Relaxed structures from a DFT study of Ta on Si's site in HfSiO4 (I41/amd)

They can include metastable forms and reference structures, such as a clean host or a free molecule. Learned potentials proposed many of the starting structures, and made any amorphous part.

A periodic cell (Hf42O168Si41Ta, charge -1), relaxed in r2SCAN:
252
Lattice="-13.1625 0 5.9708 -6.5812 -13.1625 0 3.2906 3.2906 14.927" pbc="T T T"
O -4.51 -8.238 0.307
Si -3.303 -4.937 0.743
O -6.815 -10.292 0.915
O -3.302 -6.16 1.816
O -3.325 -3.728 1.828
O -9.898 -12.735 1.856
Ta -6.56 -11.707 2.191
Si -6.59 -4.944 2.233
Hf -3.3 -1.649 2.248
O -5.378 -8.276 2.62
O -7.804 -8.257 2.651
O -1.285 -1.821 2.702
O -5.381 -1.646 2.653
O -11.958 -11.502 3.328
O -7.806 -4.937 3.314
O -5.376 -4.946 3.314
O -7.876 -11.357 3.528
Si -6.58 -8.253 3.721
Hf -9.88 -4.935 3.728
Hf -3.299 -4.933 3.721
Si -6.593 -1.642 3.736
Hf -9.893 -11.517 3.79
O -9.868 -7.005 4.147
O -3.31 -7.011 4.137
O -9.866 -2.855 4.126
O -9.912 -9.435 4.156
O -3.342 -2.875 4.165
O -3.298 -0.434 4.167
O -13.165 -9.43 4.813
O -6.531 -9.433 4.844
O -13.165 -6.999 4.815
O -6.582 -7.016 4.787
O -6.591 -2.862 4.809
O -6.586 -0.424 4.813
O -0.105 -0.452 4.855
Hf -13.166 -11.508 5.227
Si -9.882 -8.217 5.228
Hf -13.166 -4.903 5.24
Hf -6.589 -4.938 5.211
Si -3.312 -1.656 5.237
Si -9.886 -1.65 5.223
Hf -6.594 -11.518 5.299
O -17.569 -11.288 5.52
O -11.086 -4.933 5.632
O -8.659 -4.929 5.635
O -4.517 -4.942 5.631
O -2.079 -4.93 5.628
O -15.201 -11.511 5.652
O -11.106 -11.511 5.664
O -8.676 -11.527 5.733
O -15.244 -8.231 6.301
O -11.093 -8.212 6.314
O -8.661 -8.231 6.303
O -4.501 -8.215 6.316
O -11.082 -1.731 6.308
O -2.101 -1.668 6.324
O -8.656 -1.64 6.291
O -4.526 -1.638 6.317
O -19.088 -12.737 6.704
Si -16.452 -11.483 6.698
Hf -13.168 -8.21 6.717
Hf -6.582 -8.22 6.71
Si -9.875 -4.927 6.716
Si -3.297 -4.931 6.704
Hf -6.599 -1.64 6.719
Hf -13.19 -1.523 6.746
Si -9.907 -11.514 6.762
O -13.157 -10.288 7.14
O -13.172 -6.143 7.136
O -6.593 -6.15 7.116
O -13.15 -3.703 7.117
O -6.59 -3.718 7.122
O -6.573 0.433 7.139
O -6.599 -10.289 7.159
O -0.011 0.428 7.159
O -16.467 -10.302 7.824
O -9.909 -10.292 7.831
O -9.877 -6.147 7.793
O -3.289 -6.145 7.782
O -9.866 -3.72 7.805
O -3.305 -3.717 7.789
O -9.879 0.437 7.758
O -3.334 0.431 7.835
Si -13.156 -11.51 8.212
Si -6.591 -11.512 8.227
Hf -16.464 -8.231 8.202
Hf -9.88 -8.217 8.215
Hf -3.288 -8.218 8.201
Si -13.169 -4.907 8.199
Si -6.591 -4.934 8.198
Hf -9.897 -1.632 8.192
Hf -3.309 -1.639 8.217
O -14.389 -8.226 8.624
O -11.952 -8.216 8.628
O -7.805 -8.219 8.622
O -5.368 -8.217 8.621
O -11.974 -1.592 8.645
O -7.812 -1.644 8.614
O -5.38 -1.645 8.628
O -1.226 -1.642 8.623
O -14.365 -11.516 9.296
O -11.948 -11.509 9.304
O -14.386 -4.93 9.284
O -11.954 -4.928 9.287
O -7.803 -4.935 9.284
O -5.372 -4.936 9.272
O -1.228 1.649 9.302
O 1.217 1.653 9.283
O -18.444 -11.753 9.536
Hf -9.882 -11.509 9.723
Si -13.171 -8.222 9.702
Si -6.587 -8.22 9.699
Hf -9.88 -4.926 9.696
Hf -3.292 -4.918 9.674
Si -13.214 -1.641 9.708
Si -6.602 -1.641 9.7
Si -0.006 -1.638 9.697
Hf -16.419 -11.521 9.755
O -16.461 -9.443 10.129
O -9.871 -9.433 10.129
O -9.873 -7.002 10.116
O -3.285 -6.993 10.085
O -9.892 -2.86 10.117
O -3.3 -2.844 10.103
O -9.828 -0.431 10.119
O -3.299 -0.417 10.127
O -13.164 -9.439 10.783
O -6.585 -9.44 10.777
O -13.169 -7.007 10.78
O -6.591 -7.003 10.776
O -13.14 -2.862 10.793
O -6.6 -2.859 10.777
O -6.593 -0.427 10.784
O -0.012 -0.424 10.778
Si -16.457 -8.219 11.196
Si -9.869 -8.214 11.201
Si -3.296 -8.21 11.157
Hf -13.164 -4.929 11.184
Hf -6.585 -4.934 11.183
Si -9.874 -1.644 11.195
Si -3.297 -1.637 11.196
Hf -6.572 1.648 11.197
Hf -0.007 1.646 11.195
O -15.22 -11.515 11.627
O -11.091 -4.937 11.605
O -8.658 -4.932 11.605
O -4.507 -4.893 11.569
O -2.067 -4.877 11.561
O -2.082 1.647 11.616
O 2.057 1.59 11.558
O -4.509 1.652 11.619
O -17.659 -11.487 11.708
O -4.516 -8.184 12.224
O -15.235 -8.218 12.269
O -11.087 -8.217 12.276
O -8.654 -8.216 12.281
O -8.661 -1.652 12.281
O -11.093 -1.619 12.273
O -4.516 -1.641 12.271
O -2.079 -1.638 12.271
Si -3.282 -4.882 12.636
Hf -13.159 -8.223 12.683
Hf -6.576 -8.235 12.693
Si -9.874 -4.934 12.684
Hf -13.178 -1.649 12.685
Hf -6.588 -1.646 12.687
Hf -0.002 -1.638 12.688
Si -9.841 1.655 12.727
Si -3.292 1.652 12.698
O -13.156 -10.299 13.104
O -6.599 -10.312 13.083
O -13.157 -6.152 13.093
O -6.569 -6.154 13.1
O -13.161 -3.72 13.094
O -6.593 -3.719 13.087
O -6.579 0.429 13.104
O 0 0.43 13.107
O -3.255 -6.111 13.668
O -3.296 -3.69 13.742
O -16.404 -10.29 13.796
O -9.874 -10.293 13.773
O -9.871 -6.149 13.765
O -9.876 -3.717 13.763
O -9.833 0.431 13.794
O -3.297 0.434 13.772
Hf -3.24 -8.2 14.06
Hf -9.862 -8.221 14.184
Si -13.158 -4.936 14.17
Si -6.589 -4.931 14.171
Hf -9.874 -1.645 14.184
Hf -3.296 -1.637 14.184
Si -6.575 1.647 14.184
Si -0.008 1.651 14.183
O -5.364 -8.324 14.566
O -14.373 -8.222 14.586
O -11.94 -8.226 14.588
O -7.79 -8.226 14.601
O -7.799 -1.653 14.592
O -11.95 -1.641 14.592
O -5.37 -1.646 14.591
O -1.227 -1.642 14.59
O -14.378 -4.931 15.239
O -5.374 -4.897 15.243
O -11.942 -4.931 15.251
O -7.802 -4.939 15.253
O -7.787 1.646 15.268
O -5.36 1.645 15.262
O -1.232 1.647 15.254
O 1.192 1.67 15.276
Hf -3.305 -4.952 15.614
Si -13.157 -8.226 15.666
Si -6.56 -8.247 15.677
Hf -9.867 -4.932 15.674
Si -6.584 -1.65 15.674
Hf -9.867 1.639 15.679
Hf -3.294 1.649 15.684
O -16.466 -9.438 16.073
O -9.87 -9.437 16.089
O -9.87 -7.005 16.085
O -9.871 -2.863 16.083
O -3.3 -2.864 16.078
O -9.871 -0.441 16.084
O -3.299 -0.428 16.089
O -13.156 -9.442 16.745
O -13.153 -6.999 16.732
O -6.556 -7.011 16.738
O -13.161 -2.852 16.747
O -6.585 -0.428 16.747
O -6.586 -2.864 16.754
Si -9.869 -8.219 17.166
Hf -13.15 -4.92 17.15
Hf -6.576 -4.947 17.165
Si -9.875 -1.651 17.17
Hf -6.591 1.65 17.17
O -11.075 -4.915 17.568
O -8.651 -4.931 17.578
O -8.672 1.632 17.566
O -4.518 1.658 17.583
O -15.224 -8.214 18.185
O -11.086 -8.218 18.243
O -11.097 -1.649 18.241
O -8.657 -1.646 18.244
Hf -13.14 -8.194 18.642
Si -9.909 1.619 18.631
Si -9.867 -4.921 18.66
O -13.111 -6.106 19.014
O -13.167 -3.697 19.071
O -6.617 2.877 19.086
O -10.002 2.873 19.621
O -9.9 0.419 19.713
Si -13.158 -4.926 20.134
O -11.956 -1.64 20.566

A periodic cell (Hf42O168Si41Ta, charge -2, atomic moments summing to 0.8 μB), relaxed in r2SCAN:
252
Lattice="-13.1625 0 5.9708 -6.5812 -13.1625 0 3.2906 3.2906 14.927" pbc="T T T"
O -4.501 -8.222 0.338
Si -3.287 -4.936 0.747
O -6.851 -12.943 0.943
O -7.057 -9.835 1.417
O -9.822 -12.74 1.796
O -3.295 -6.148 1.828
O -3.292 -3.72 1.828
Ta -6.517 -11.449 2.028
Si -6.58 -4.875 2.247
Hf -3.27 -1.632 2.231
O -5.343 -1.641 2.642
O -5.369 -8.149 2.676
O -7.851 -7.92 2.747
O -1.225 -1.7 2.663
O -11.885 -11.52 3.278
O -7.795 -4.908 3.323
O -5.364 -4.91 3.322
O -7.84 -11.654 3.528
Si -6.6 -8.15 3.743
Hf -9.871 -4.934 3.732
Hf -3.291 -4.932 3.728
Si -6.558 -1.642 3.723
Hf -9.851 -11.514 3.804
O -3.302 -0.443 4.148
O -9.838 -9.418 4.152
O -9.934 -6.982 4.177
O -3.282 -6.992 4.167
O -9.856 -2.882 4.155
O -3.29 -2.872 4.152
O -13.143 -9.44 4.805
O -6.629 -9.391 4.807
O -13.154 -7.025 4.801
O -6.573 -2.859 4.804
O 0.021 -0.474 4.846
O -6.556 -0.442 4.809
O -6.524 -6.97 4.868
Hf -13.269 -11.521 5.198
Hf -6.593 -11.518 5.247
Si -9.876 -8.21 5.236
Hf -13.158 -4.994 5.226
Hf -6.577 -4.917 5.244
Si -3.292 -1.652 5.226
Si -9.857 -1.644 5.214
O -17.614 -11.62 5.441
O -15.176 -11.514 5.489
O -11.092 -4.931 5.647
O -8.652 -4.935 5.649
O -4.502 -4.92 5.644
O -2.066 -4.927 5.642
O -11.094 -11.509 5.654
O -8.66 -11.493 5.744
O -15.23 -8.217 6.308
O -11.087 -8.237 6.322
O -8.661 -8.192 6.32
O -4.491 -8.228 6.325
O -4.501 -1.654 6.315
O -11.087 -1.647 6.281
O -8.654 -1.635 6.307
O -2.075 -1.648 6.308
Hf -13.162 -1.749 6.65
Hf -13.168 -8.269 6.716
Hf -6.578 -8.215 6.718
Si -9.873 -4.922 6.722
Si -3.283 -4.926 6.718
Hf -6.583 -1.621 6.711
Si -9.912 -11.506 6.751
Si -17.32 -11.477 7.043
O -6.577 -10.282 7.144
O -13.16 -6.196 7.135
O -13.163 -3.781 7.13
O -6.576 -3.706 7.135
O -13.169 -10.296 7.151
O -6.574 -6.14 7.156
O -6.584 0.413 7.15
O 0.001 0.419 7.152
O -16.485 -10.273 7.836
O -9.903 -10.292 7.838
O -9.874 -6.139 7.803
O -3.284 -6.145 7.791
O -9.878 -3.706 7.8
O -3.284 -3.716 7.804
O -3.32 0.433 7.828
O -9.964 0.442 7.851
Si -13.183 -11.522 8.207
Si -6.577 -11.51 8.206
Hf -16.457 -8.247 8.227
Hf -9.872 -8.218 8.216
Hf -3.275 -8.226 8.209
Si -13.162 -4.985 8.216
Si -6.574 -4.918 8.219
Hf -9.875 -1.594 8.211
Hf -3.292 -1.64 8.21
O -14.378 -8.227 8.636
O -11.94 -8.227 8.639
O -7.795 -8.219 8.628
O -5.357 -8.222 8.628
O -1.217 -1.655 8.623
O -11.957 -1.631 8.605
O -7.801 -1.641 8.629
O -5.36 -1.646 8.628
O -14.368 -11.521 9.318
O -11.954 -11.517 9.291
O -14.377 -4.962 9.293
O -11.945 -4.962 9.291
O -7.792 -4.918 9.294
O -5.357 -4.92 9.298
O -1.212 1.648 9.287
O 1.228 1.648 9.275
O -18.476 -11.48 9.547
Hf -9.877 -11.511 9.7
Si -13.161 -8.228 9.709
Si -6.575 -8.223 9.703
Hf -9.868 -4.922 9.695
Hf -3.279 -4.936 9.704
Si -13.163 -1.66 9.7
Si 0.001 -1.657 9.699
Si -6.58 -1.642 9.699
Hf -16.432 -11.51 9.785
O -9.858 -9.436 10.128
O -9.859 -6.999 10.116
O -3.285 -7.014 10.077
O -9.882 -2.862 10.122
O -3.288 -2.862 10.12
O -3.283 -0.428 10.12
O -16.424 -9.429 10.156
O -9.847 -0.431 10.152
O -13.155 -9.44 10.792
O -6.58 -9.444 10.776
O -13.158 -7.013 10.79
O -6.584 -7.003 10.78
O -13.144 -2.886 10.774
O -6.573 -2.858 10.778
O -6.575 -0.431 10.785
O 0.002 -0.435 10.769
Hf -13.147 -11.515 11.185
Si -16.44 -8.207 11.214
Si -9.856 -8.214 11.195
Si -3.267 -8.233 11.151
Hf -13.159 -4.941 11.2
Hf -6.571 -4.931 11.199
Si -9.865 -1.656 11.209
Si -3.285 -1.645 11.194
Hf 0.009 1.641 11.175
O -15.202 -11.522 11.645
O -4.496 -4.956 11.613
O -11.084 -4.932 11.604
O -8.649 -4.93 11.601
O -2.072 -4.949 11.597
O -4.493 1.646 11.598
O -2.062 1.648 11.598
O -17.647 -11.526 11.715
O -4.511 -8.226 12.201
O -15.221 -8.208 12.292
O -11.074 -8.214 12.269
O -8.638 -8.214 12.274
O -11.074 -1.657 12.296
O -8.645 -1.658 12.283
O -4.502 -1.633 12.271
O -2.067 -1.635 12.27
Hf -13.145 -8.225 12.699
Hf -6.56 -8.215 12.693
Si -3.275 -4.969 12.697
Si -9.865 -4.933 12.678
Hf 0.006 -1.657 12.68
Hf -13.157 -1.644 12.683
Hf -6.575 -1.638 12.684
Si -9.831 1.638 12.73
Si -3.276 1.653 12.674
O -13.132 -10.296 13.098
O -6.55 -10.309 13.088
O -13.15 -6.149 13.102
O -6.567 -6.13 13.101
O -13.158 -3.72 13.099
O -6.592 -3.705 13.079
O -6.555 0.432 13.096
O -0.009 0.421 13.072
O -9.858 -10.289 13.741
O -9.866 -6.151 13.749
O -3.275 -3.695 13.724
O -16.396 -10.302 13.792
O -3.264 -6.161 13.796
O -9.862 -3.722 13.76
O -9.82 0.416 13.8
O -3.276 0.439 13.752
Hf -3.249 -8.364 14.021
Hf -9.844 -8.219 14.168
Si -13.152 -4.932 14.182
Si -6.581 -4.906 14.177
Hf -9.864 -1.659 14.19
Hf -3.281 -1.616 14.167
Si -6.553 1.649 14.174
Si 0.006 1.629 14.16
O -14.354 -8.223 14.596
O -11.92 -8.221 14.582
O -7.767 -8.218 14.586
O -5.348 -8.193 14.552
O -11.941 -1.659 14.597
O -7.785 -1.643 14.591
O -5.356 -1.639 14.591
O -1.209 -1.629 14.587
O -7.802 -4.931 15.245
O -7.77 1.643 15.245
O -5.332 1.644 15.242
O 1.217 1.552 15.232
O -1.209 1.652 15.238
O -14.373 -4.932 15.254
O -11.931 -4.926 15.25
O -5.378 -4.8 15.252
Hf -3.288 -4.789 15.642
Si -13.131 -8.225 15.679
Si -6.54 -8.211 15.668
Hf -9.857 -4.945 15.666
Si -6.572 -1.637 15.674
Hf -9.847 1.625 15.66
Hf -3.269 1.669 15.662
O -9.808 -9.437 16.041
O -9.814 -7.007 16.046
O -16.449 -9.461 16.064
O -9.859 -2.877 16.079
O -3.274 -2.767 16.06
O -9.872 -0.459 16.082
O -3.281 -0.379 16.087
O -13.117 -9.464 16.718
O -13.118 -6.991 16.725
O -6.542 -6.993 16.749
O -6.559 -0.419 16.746
O -13.166 -2.87 16.753
O -6.608 -2.839 16.763
Si -9.786 -8.225 17.125
Hf -13.153 -4.958 17.173
Hf -6.552 -4.918 17.172
Si -9.868 -1.67 17.165
Hf -6.552 1.657 17.154
O -11.08 1.568 17.535
O -8.637 1.551 17.523
O -11.071 -4.942 17.568
O -8.64 -4.939 17.569
O -4.477 1.655 17.564
O -11.028 -8.234 18.139
O -15.203 -8.233 18.161
O -11.09 -1.68 18.235
O -8.654 -1.662 18.243
Si -9.854 -4.95 18.647
Si -9.852 1.535 18.591
Hf -13.036 -8.236 18.727
O -13.158 -6.127 19.049
O -6.561 2.813 19.015
O -13.162 -3.713 19.082
O -9.835 2.761 19.616
O -9.866 0.345 19.699
Si -13.152 -4.942 20.157
O -11.943 -1.654 20.563

A periodic cell (Hf16O64Si15Ta, charge -2, atomic moments summing to 0.7 μB), relaxed in r2SCAN with forces of up to 0.13 eV/Å left:
96
Lattice="6.5812 -6.5812 5.9708 6.5812 6.5812 5.9708 -6.5812 -6.5812 5.9708" pbc="T T T"
O 1.22 -1.661 2.641
O -1.201 -1.539 2.643
Si 0.015 -1.645 3.724
Hf 3.17 1.635 3.747
O 3.305 -2.844 4.133
O 3.296 -0.432 4.151
O 0.018 -2.88 4.79
O 0.017 -0.462 4.833
Si 3.299 -1.651 5.225
Hf 0.188 -4.95 5.271
O 4.597 -4.934 5.46
O -4.418 -4.933 5.555
O 4.523 1.63 5.649
O -2.001 -4.955 5.669
O 2.235 -4.955 5.67
O 2.099 1.633 5.729
O 4.517 -1.683 6.298
O 2.082 -1.63 6.292
Hf 6.596 4.884 6.641
Si -3.258 -4.948 6.702
Hf 0.017 -1.669 6.694
Hf 6.602 -1.659 6.658
O 6.798 -6.283 6.833
Si 3.335 1.63 6.756
Si 3.749 -4.97 6.932
O 6.75 -3.65 6.881
O 0.039 -6.165 7.134
O 0.04 -3.737 7.128
O 6.589 0.411 7.147
O 6.58 2.841 7.152
O -3.347 -6.166 7.778
O 3.053 -6.218 7.848
O -3.325 -3.731 7.78
O 3.112 -3.692 7.848
O 3.36 0.404 7.818
O 3.365 2.855 7.819
Ta 6.178 -5.017 8.066
Hf -3.301 -8.234 8.214
Hf 3.278 -8.2 8.219
Si -0.027 -4.949 8.214
Hf 3.285 -1.702 8.217
Si 6.604 1.623 8.229
O -1.225 -8.187 8.589
O 1.212 -8.226 8.595
O -1.222 -1.727 8.576
O 1.216 -1.69 8.594
O 5.378 -1.741 8.618
O 7.802 -1.674 8.621
O -1.267 -4.956 9.256
O 1.135 -4.941 9.347
O 5.402 1.625 9.306
O 7.817 1.632 9.312
O 7.767 -4.911 9.475
Si -0.01 -1.702 9.644
Si -0.007 -8.206 9.652
O 5.208 -4.921 9.689
Si 6.592 -1.667 9.699
Hf 3.376 1.631 9.712
Hf 3.196 -4.949 9.772
Hf 9.891 1.633 9.777
O 3.328 -9.442 10.113
O 9.89 -2.883 10.121
O 3.315 -0.452 10.119
O 9.891 -0.472 10.108
O 3.267 -7.015 10.155
O 3.272 -2.881 10.152
O -0.01 -0.458 10.639
O 0.014 -9.443 10.663
O -0.008 -7.015 10.764
O -0.018 -2.891 10.763
O 6.578 -2.841 10.818
O 6.609 -0.432 10.765
Hf 0.09 -11.529 11.035
Si 3.307 -8.241 11.202
Hf -0.039 -4.96 11.192
Hf 6.587 -4.94 11.245
Si 3.303 -1.658 11.202
Si 9.879 -1.668 11.196
O 2.042 -4.948 11.654
O 4.514 -4.957 11.831
O 2.089 -8.223 12.267
O 4.521 -8.241 12.272
O 2.08 -1.695 12.259
O 8.661 -1.699 12.261
O 4.513 -1.646 12.28
O 11.095 -1.637 12.273
Hf 6.595 -1.646 12.668
Si 3.242 -4.952 12.771
O 6.635 -6.193 13.107
O 6.633 -3.709 13.105
O 3.211 -6.186 13.819
O 3.213 -3.716 13.817
Si 6.623 -4.951 14.138
Hf 3.284 -8.248 14.185
O 5.394 -4.944 15.172
O 7.858 -4.948 15.197

A periodic cell (Hf16O64Si15Ta, charge -5), relaxed in r2SCAN with forces of up to 0.18 eV/Å left:
96
Lattice="6.5812 -6.5812 5.9708 6.5812 6.5812 5.9708 -6.5812 -6.5812 5.9708" pbc="T T T"
O -1.179 -1.587 2.626
O 1.259 -1.568 2.651
Si 0.032 -1.577 3.702
Hf 3.343 1.668 3.808
O 3.402 -2.828 4.152
O 3.354 -0.408 4.172
O 0.04 -2.8 4.767
O 0.013 -0.39 4.809
Hf -0.013 -4.887 5.19
Si 3.34 -1.625 5.245
O 4.44 -5.54 5.335
O -4.393 -5.082 5.47
O -1.917 -4.872 5.469
O 2.262 -4.74 5.664
O 4.57 1.665 5.667
O 2.136 1.643 5.784
O 2.076 -1.595 6.262
O 4.502 -1.552 6.356
Hf 6.616 4.941 6.618
Si 3.643 -4.801 6.662
O 5.22 -3.959 6.668
Hf 0.016 -1.622 6.674
Hf 6.566 -2.199 6.832
Si 3.382 1.684 6.79
O 6.532 -6.234 6.881
O 0.063 -6.118 7.12
Si -4.195 -4.838 7.074
O 0.023 -3.672 7.108
O 6.693 0.439 7.058
O 6.679 2.903 7.122
O -3.35 -6.112 7.85
O 3.503 -6.055 7.79
O -3.24 -3.675 7.818
O 3.372 0.465 7.844
O 3.408 2.954 7.787
O 3.181 -3.669 7.878
Ta 6.705 -4.681 8.027
Si 6.674 1.628 8.139
Hf -3.252 -8.14 8.219
Hf 3.343 -8.142 8.193
Si 0.02 -4.892 8.185
Hf 3.319 -1.625 8.215
O -1.169 -8.22 8.582
O 1.264 -8.211 8.591
O -1.21 -1.661 8.582
O 1.231 -1.673 8.557
O 7.827 -1.628 8.638
O 5.35 -1.644 8.694
O 5.441 1.655 9.169
O -1.198 -4.88 9.253
O 1.236 -4.899 9.256
O 7.839 1.663 9.285
O 5.343 -4.822 9.519
O 7.887 -4.801 9.612
Si 0.024 -1.702 9.632
Si 0.043 -8.198 9.681
Hf 3.333 -4.873 9.692
Si 6.613 -1.622 9.702
Hf 9.878 1.617 9.709
Hf 3.429 1.671 9.811
O 9.737 -0.51 9.99
O 3.323 -9.376 10.08
O 3.277 -6.966 10.118
O 3.341 -0.441 10.078
O 9.934 -2.874 10.172
O 3.287 -2.836 10.177
O 0.022 -6.897 10.579
O 0.033 -9.427 10.725
O 0.027 -2.897 10.732
O 0.085 -0.485 10.654
O 6.621 -2.78 10.846
O 6.645 -0.391 10.765
Hf -0.057 -11.55 11.156
Si 3.285 -8.2 11.188
Hf 0.056 -5.003 11.187
Hf 6.607 -4.887 11.236
Si 3.326 -1.591 11.204
Si 9.895 -1.605 11.17
O 2.113 -4.895 11.583
O 4.545 -4.884 11.734
O 4.526 -8.154 12.235
O 11.127 -1.628 12.222
O 2.081 -8.281 12.268
O 2.109 -1.585 12.268
O 4.544 -1.581 12.275
O 8.708 -1.558 12.281
Si 3.283 -4.881 12.712
Hf 6.621 -1.591 12.68
O 6.608 -6.14 13.113
O 6.655 -3.667 13.089
O 3.258 -6.126 13.747
O 3.229 -3.642 13.752
Hf 3.274 -8.242 14.145
Si 6.632 -4.891 14.162
O 5.342 -4.83 15.124
O 7.847 -4.896 15.204

A periodic cell (Hf16O64Si15Ta, charge -4, atomic moments summing to 0.8 μB), relaxed in r2SCAN:
96
Lattice="6.5812 -6.5812 5.9708 6.5812 6.5812 5.9708 -6.5812 -6.5812 5.9708" pbc="T T T"
O -1.236 -1.671 2.62
O 1.198 -1.529 2.6
Si -0.084 -0.727 3.378
Hf 3.343 1.638 3.811
O 3.258 -2.869 4.134
O 3.264 -0.432 4.147
O -0.042 -2.98 4.973
O 0.136 -0.495 4.981
Hf -0.021 -4.888 5.242
Si 3.265 -1.653 5.209
O 4.454 -4.965 5.571
O 2.06 -4.955 5.651
O -4.517 -4.908 5.651
O -2.102 -4.944 5.668
O 4.577 1.647 5.679
O 2.161 1.6 5.753
O 4.505 -1.609 6.242
O 2.11 -1.676 6.334
Hf -0.006 -1.762 6.611
Hf 6.584 4.911 6.637
Si -3.317 -4.939 6.742
Si 3.29 -4.944 6.703
Hf 6.545 -1.662 6.72
O 6.502 -6.206 6.843
Si 3.381 1.653 6.778
O 6.439 -3.677 6.909
O 0.022 -6.167 7.126
O 6.604 0.441 7.145
O 6.59 2.865 7.148
O 0.028 -3.766 7.244
O 3.37 -3.7 7.745
O -3.31 -6.164 7.798
O 3.318 -6.149 7.776
O -3.298 -3.735 7.829
O 3.338 2.884 7.83
O 3.34 0.445 7.851
Hf -3.346 -8.235 8.198
Hf 3.327 -8.189 8.234
Hf 3.292 -1.63 8.195
Si 6.577 1.651 8.226
Si 0.075 -5.002 8.267
Ta 6.345 -5.01 8.423
O 5.331 -1.491 8.543
O -1.258 -8.151 8.628
O 1.219 -8.17 8.633
O 7.715 -1.85 8.622
O -1.28 -1.729 8.628
O 1.207 -1.69 8.573
O -1.181 -5.008 9.309
O 1.291 -5.011 9.329
O 7.796 1.612 9.298
O 5.351 1.651 9.293
O 7.913 -4.887 9.512
Hf 3.703 -4.871 9.633
Si -0.012 -1.704 9.63
Si -0.021 -8.197 9.673
O 5.574 -3.578 9.685
Si 6.456 -1.963 9.743
Hf 9.849 1.632 9.704
Hf 3.301 1.664 9.74
O 3.25 -9.426 10.142
O 3.349 -6.982 10.124
O 3.19 -2.818 10.072
O 9.805 -0.455 10.1
O 9.876 -2.878 10.163
O 3.266 -0.395 10.152
O -0.016 -9.45 10.667
O 0.019 -2.9 10.745
O 0.021 -0.465 10.651
O 0.001 -7.018 10.795
O 6.422 -0.593 10.751
O 7.146 -2.8 11.064
Hf -0.02 -11.519 11.166
Si 3.285 -8.194 11.2
Hf 0.103 -4.963 11.202
Si 3.287 -1.65 11.178
Si 9.86 -1.642 11.21
Hf 6.666 -4.868 11.293
O 4.536 -4.949 11.649
O 2.051 -4.933 11.727
O 11.124 -1.673 12.213
O 2.055 -8.201 12.274
O 4.463 -8.227 12.306
O 2.078 -1.665 12.257
O 4.498 -1.73 12.259
O 8.75 -1.505 12.38
Si 3.305 -4.954 12.705
Hf 6.628 -1.623 12.672
O 6.583 -6.165 13.152
O 6.527 -3.685 13.225
O 3.298 -6.172 13.789
O 3.31 -3.74 13.794
Hf 3.231 -8.254 14.194
Si 6.575 -4.96 14.212
O 5.344 -4.979 15.271
O 7.818 -4.937 15.261

A periodic cell (Hf16O64Si15Ta, charge +1), relaxed in HSE06 with forces of up to 0.15 eV/Å left:
96
Lattice="6.5812 -6.5812 5.9708 6.5812 6.5812 5.9708 -6.5812 -6.5812 5.9708" pbc="T T T"
O -1.209 -1.623 2.65
O 1.209 -1.623 2.65
Si 0 -1.641 3.729
Hf 3.379 1.645 3.784
O 3.298 -2.857 4.152
O 3.308 -0.428 4.153
O 0 -2.851 4.806
O -0.001 -0.409 4.793
Hf 0 -4.937 5.225
Si 3.293 -1.643 5.225
O -2.086 -4.936 5.643
O 2.086 -4.937 5.644
O -4.528 -4.937 5.657
O 4.529 -4.936 5.658
O 2.091 1.645 5.71
O 4.523 1.645 5.663
O 2.08 -1.639 6.297
O 4.508 -1.63 6.297
Si -3.296 -4.937 6.721
Si 3.296 -4.937 6.721
Hf 0.001 -1.663 6.705
Hf 6.581 -1.558 6.666
Hf 6.581 4.847 6.665
Si 3.312 1.644 6.755
O 6.58 -6.266 6.986
O 6.583 -3.606 6.987
O 0 -6.145 7.118
O 0 -3.729 7.117
O 6.582 0.448 7.14
O 6.582 2.841 7.141
O -3.312 -6.146 7.8
O 3.314 -6.146 7.8
O -3.314 -3.728 7.8
O 3.314 -3.727 7.8
O 3.325 0.43 7.822
O 3.325 2.859 7.822
Hf -3.294 -8.224 8.211
Hf 3.294 -8.224 8.209
Si 0 -4.937 8.19
Ta 6.581 -4.937 8.21
Hf 3.294 -1.649 8.21
Si 6.581 1.645 8.23
O -1.214 -8.194 8.599
O 1.215 -8.193 8.599
O -1.214 -1.681 8.599
O 1.215 -1.681 8.599
O 5.372 -1.669 8.62
O 7.791 -1.668 8.62
O -1.196 -4.936 9.28
O 1.197 -4.937 9.28
O 5.373 1.644 9.303
O 7.789 1.644 9.303
O 5.252 -4.937 9.435
O 7.911 -4.94 9.433
Si 0 -8.206 9.666
Si 0 -1.668 9.666
Si 6.582 -1.652 9.699
Hf 3.307 1.644 9.715
Hf 9.856 1.644 9.717
Hf 3.203 -4.936 9.754
O 3.284 -9.438 10.123
O 3.274 -7.01 10.124
O 3.274 -2.864 10.124
O 9.888 -2.864 10.124
O 3.284 -0.435 10.123
O 9.88 -0.435 10.123
O 0 -9.427 10.71
O 0 -0.446 10.709
O 0 -6.995 10.758
O 0 -2.879 10.758
O 6.582 -2.885 10.762
O 6.581 -0.442 10.777
Hf 0 -11.518 11.081
Si 3.288 -8.225 11.196
Hf 0 -4.937 11.195
Si 3.288 -1.649 11.196
Si 9.875 -1.649 11.196
Hf 6.582 -4.937 11.31
O 2.058 -4.937 11.633
O 4.491 -4.937 11.682
O 2.073 -8.211 12.267
O 4.502 -8.22 12.269
O 2.073 -1.662 12.268
O 4.502 -1.654 12.269
O 8.661 -1.653 12.268
O 11.09 -1.663 12.267
Si 3.269 -4.937 12.725
Hf 6.582 -1.63 12.675
O 6.582 -6.156 13.12
O 6.582 -3.718 13.119
O 3.256 -6.151 13.793
O 3.256 -3.722 13.793
Hf 3.288 -8.231 14.182
Si 6.582 -4.937 14.181
O 5.363 -4.936 15.242
O 7.8 -4.936 15.243
